Computed values

formula	symmetry	case	method	remark	result	expt.
SnGe3	P-4m2	-1% uniaxial deformation along [110]	GGA-PBEsol	-	length of lattice vector a 4.148 Å; unit-cell parameter c 5.932 Å; density 5.476 g cm⁻³; nearest-neighbor distance averaged over all atoms 2.521 Å; minimum distance from Sn to its nearest neighbors 2.612 Å; maximum distance from Sn to its first-shell neighbors 2.612 Å	-
GeSiO4	I-4	+2.25% biaxial strain in the (001) plane	HSE06@PBE	-	calculated band gap 6.46 eV	-
MnKRb2F6	I4/mmm	-	r²SCAN	-	total magnetic moment per atom 0.40 μB/atom	-
β-InSe	-	-	PET-OMat-S+D3(BJ) (machine-learned potential)	-	G_Hill 14.25 GPa; modulus of elasticity (Hill average) 36.51 GPa; C11 61.25 GPa; C12 22.18 GPa; C13 13.05 GPa; C33 39.53 GPa	-
Hg2AgAu	Fm-3m	-	MACE-MPA-0 (machine-learned potential)	-	lowest q = 0 optical phonon frequency ν_opt (minus sign if imaginary) 61.69 cm⁻¹	-
Ga2In4P3As3	Cm	-	MACE-MPA-0 (machine-learned potential)	-	volume 26.1 Å^3/atom	-
ZrSiC2	P3m1	in the TaSiC2 lattice	GGA-PBEsol	-	nearest-neighbor distance averaged over all atoms 1.936 Å; average of the 4 shortest interatomic distances from the Zr site 2.092 Å	-
WRuP2Cl2	P-6m2	-	rev-vdW-DF2	-	density 6.605 g cm⁻³; nearest-neighbor distance averaged over all atoms 2.473 Å; length of lattice vector a 3.021 Å; unit-cell parameter c 13.29 Å; average of the 6 shortest interatomic distances from the Ru site 2.404 Å	-
Cd4CsAs3	P4/mmm	-	LDA	-	volume 25.7 Å^3/atom	volume 27.29 Å³/atom (200 K, diffraction)
AlInCu2O4	P-3m1	-1.5% uniaxial deformation along [0001]	GGA-PBE	-	length of lattice vector a 3.129 Å; unit-cell parameter c 11.49 Å; density 5.674 g cm⁻³; nearest-neighbor distance averaged over all atoms 1.905 Å; minimum distance from In to its nearest neighbors 2.150 Å; maximum distance from In to its first-shell neighbors 2.150 Å	-
Al5Co2	P63/mmc	-	EAM (force field)	doubtful: it relaxed to a cell whose proportions differ from the given one's by over 8%	volume 15.7 Å^3/atom	volume 13.67 Å³/atom (diffraction)
CsCl-type AgLi	-	-	r²SCAN	-	near-Fermi-level density of states (DOS, window half-width ≈ 0.2 eV) 0.281 states/eV per atom; G_Hill 12.73 GPa; modulus of elasticity (Hill average) 34.94 GPa; C11 48.45 GPa; C12 44.10 GPa; C44 32.75 GPa	-